Computed values

## Ag9InSbBi [P3m1]
AM05 results
average volume per atom: 19.0 Å³ per atom

## orthorhombic lead zirconium oxide [Cmcm], +0.8% uniaxial strain along [100]
DFT (r2SCAN) results
average volume per atom: 14.2 Å³ per atom
measured: unstrained PbZrO3 (Pbam): volume 14.27 Å³/atom (100 K, diffraction)

## tetragonal perovskite barium titanium oxide
DFT-PBE results
average volume per atom: 13.4 Å³ per atom
measured: volume 12.86 Å³/atom (diffraction)

## trigonal Mo<sub>4</sub>SeTe<sub>7</sub> [P3m1], +1.5% biaxial strain in the (0001) plane
DFT (LDA) results
average volume per atom: 24.3 Å³ per atom

## trigonal ReNbTe<sub>4</sub> [P3m1], at 3 GPa
rev-vdW-DF2 results
average volume per atom: 24.0 Å³ per atom

## spinel cadmium indate [Fd-3m], -1% biaxial strain in the (110) plane
CHGNet 0.3.0 (machine-learned potential) results
average volume per atom: 14.3 Å³ per atom
measured: unstrained CdIn2O4 (Fd-3m): volume 13.75 Å³/atom (diffraction)

## cubic indium germanate, +1% biaxial strain in the (001) plane
DFT (r2SCAN) results
average volume per atom: 10.7 Å³ per atom
measured: unstrained In2Ge2O7 (C2/m): volume 12.54 Å³/atom (diffraction)

## orthorhombic CdZnGe<sub>4</sub>O<sub>10</sub> [Amm2]
DFT-PBEsol results
average volume per atom: 11.3 Å³ per atom

## NbMoCN [C2]
rSCAN results
average volume per atom: 10.6 Å³ per atom

## monoclinic Ni<sub>4</sub>Si<sub>3</sub>Ge [Pm]
DFT-PBE results
average volume per atom: 12.6 Å³ per atom

## wurtzite indium(III) arsenide
PET-OMAD-S (machine-learned potential) results
average volume per atom: 28.3 Å³ per atom
measured: InAs (F-43m): volume 27.79 Å³/atom (diffraction)

## tetragonal Sr<sub>2</sub>HfSnO<sub>6</sub> [I4/m], -1.5% biaxial strain in the (001) plane
DFT-PBEsol results
average volume per atom: 13.1 Å³ per atom